compound & space group & method & mean atomic volume [A^3/atom] & experiment \\
\hline
Sc$_{6}$AlGaO & F-43m, no. 216 & HSE06 & 19 & - \\
K2NiF4-type Ca$_{2}$GeO$_{4}$ & - & r²SCAN & 12 & Ca2GeO4 (Pnma): volume 14.46 Å³/atom (295 K, diffraction) \\
CoTeI & C2/m, no. 12 & r²SCAN+rVV10 & 26 & - \\
Pt$_{2}$Al & Pnma, no. 62 & MEAM (force field) & 14 & - \\
ScBiSe & P4/nmm, no. 129 & r²SCAN & 25 & - \\
Sr2Mg2GaSn & P21/m & PET-OMAD-S (machine-learned potential) & 28 & - \\
VNi$_{2}$ & C2/m, no. 12 & r²SCAN & 11 & VNi2 (Immm): volume 11.57 Å³/atom (diffraction) \\
MgLaAu4Zn2 & R-3m & GGA-PBEsol & 19 & - \\
CsRb$_{3}$Cd$_{4}$O$_{2}$Se$_{4}$ & P1, no. 1 & SevenNet-0 (machine-learned potential) & 30 & - \\
Fe4As4TeSe3 & P1 & GGA-PBEsol & 16 & - \\
TiNb$_{3}$MoNi & I4/mmm, no. 139 & GGA-PBEsol & 16 & - \\
MoWFe$_{6}$Si$_{4}$ & I4/mmm, no. 139 & SevenNet-l3i5 (machine-learned potential) & 12 & - \\
Ta$_{3}$Nb$_{3}$W$_{4}$Mo$_{2}$ & I4/mmm, no. 139 & GGA-PBEsol & 16 & - \\
Cs$_{2}$HfBr$_{4}$ClI & I4mm, no. 107 & GGA-PBEsol & 36 & - \\
La$_{2}$Zr$_{2}$BiSb & Fmm2, no. 42 & HSEsol & 28 & - \\
Ho$_{2}$SbO$_{2}$ & I4/mmm, no. 139 & GGA-PBEsol & 19 & - \\